Simulation summary

Calculations on KCuO [I4/mmm] (+3% biaxial strain in the (001) plane, other dimensions held) with r2SCAN+D3(BJ) yield an E_strained − E_unstrained of 9.570 meV per atom and an average in-plane stress (σ_xx + σ_yy)/2 (tensile > 0) of 2.480 GPa.
Calculations on Pb3Sn2S3Se2 [R3m] with PBEsol yield an incompressibility of 58 GPa.
With r2SCAN, we obtain for ordered Rb2NaP0.5As0.5 [P-6m2] (remark: without LO-TO splitting) a highest-frequency Γ mode without LO–TO splitting of 164 cm^-1.
With r2SCAN, we obtain for AgTaNbMo3 [Cmm2] a ρ(300 K) of 25.5 μΩ-cm.
Calculations on SrBi2O4 [C2/m] (+2% uniaxial strain along [001]) with r2SCAN+D3(BJ) (remark: without LO-TO splitting) yield a highest-frequency Γ mode without LO–TO splitting of 681 cm^-1.
Calculations on Sn2Cd3SSe4 [Imm2] (on the lattice of Zn2Cd3SSe4) with PET-OMat-S (machine-learned potential) yield a min. optical phonon freq. at Γ (imag. as negative) of 18.10 cm^-1.
Calculations on IrIn2 [C2/m] with r2SCAN yield an E_form of -0.21 eV per atom.
Calculations on A15 Nb3Pt with r2SCAN+rVV10 yield a DOS within ~0.2 eV of E_F of 1.275 states/eV per atom.
In experiments on Mn3Si (Fm-3m), the ordered moment is 1.72 μB (single crystal, for Mn, single-crystal neutron diffraction). With r2SCAN-L, we obtain for trimanganese silicide [Pm-3n] a DOS within ~0.2 eV of E_F of 1.363 states/eV per atom, a spin polarization near the Fermi level of 45.21 % and a largest local spin magnetic moment μ_spin of 0.978 Bohr magnetons.
With r2SCAN, we obtain for AlB2P2As [I-4m2] (-1.5% biaxial strain in the (100) plane) a unit-cell parameter c of 14.98 Å, a mass density of 3.483 g/cc, a mean nearest-neighbour distance of 2.071 Å, a shortest bond length from Al to its first coordination sphere of 2.280 Å, a maximum first-shell Al–neighbour separation r_max of 2.291 Å and a strain perpendicular to the (100) plane of 0.621 %.
Calculations on LaHAt2 [P6_3/mmc] with r2SCAN+D3(BJ) yield a calculated band-gap energy of 3.04 eV.
Calculations on MnP-type palladium monosilicide (-1% biaxial strain in the (001) plane) with r2SCAN yield a DOS within ~0.2 eV of E_F of 0.263 states/eV per atom, an E_strained − E_unstrained of 2.093 meV per atom and an average in-plane stress (σ_xx + σ_yy)/2 (tensile > 0) of -2.284 GPa.
With PBEsol, we obtain for BaZn2Ge2 [I4/mmm] a ρ(300 K) of 39.5 μΩ-cm.
With PBEsol, we obtain for ScHfZn4 [P4/mmm] (remark: without LO-TO splitting) a highest-frequency Γ mode without LO–TO splitting of 224 cm^-1.
With PBEsol, we obtain for W2NiAl3 [R-3m] (-3% uniaxial strain along [0001]) (remark: without LO-TO splitting) a highest-frequency Γ mode without LO–TO splitting of 593 cm^-1.
Calculations on SnCd2Zn3Te6 [P3m1] with GW (G0W0@r2SCAN) yield a calculated band-gap energy of 1.29 eV.
With r2SCAN, we obtain for ordered LaTa0.5Nb1.5Ir2 [C222] a DOS within ~0.4 eV of E_F of 0.606 states/eV per atom, a highest Gamma-point phonon wavenumber of the calculated cell of 273.1 cm^-1 and an excess enthalpy over a mechanical mixture of I4/mmm LaTa2Ir2 and I4/mmm LaNb2Ir2 of 0.685 meV per atom.
In the lab, unstrained GaN (P63mc) shows a volume of 11.52 Å³/atom (diffraction). Calculations on cubic gallium(III) nitride (+3% biaxial strain in the (110) plane) with GFN1-xTB (tight binding) yield a V/N of 13.5 Å^3/atom.
Calculations on Be3Mg2CdSe6 [C2] with TM yield a V/N of 21.4 Å^3/atom.
Calculations on ordered Cd0.75Hg0.25Se [P3m1] with r2SCAN (remark: without LO-TO splitting) yield a highest-frequency Γ mode without LO–TO splitting of 192 cm^-1.
Calculations on ordered Na0.5Li1.5Te [P-4m2] with DD-r2SCANH yield a calculated E_g^dir of 4.045 eV.
Calculations on Y3ZnGa3Ge2 [P-62m] with AM05 yield an E_form of -0.68 eV per atom.
Calculations on LaScNiCu [Amm2] with PET-OMat-S (machine-learned potential) yield an E_form of -0.27 eV per atom.
Calculations on KLi2As [R3m] (on the lattice of KLi2P) with M08-HX yield a calculated band-gap energy of 2.16 eV.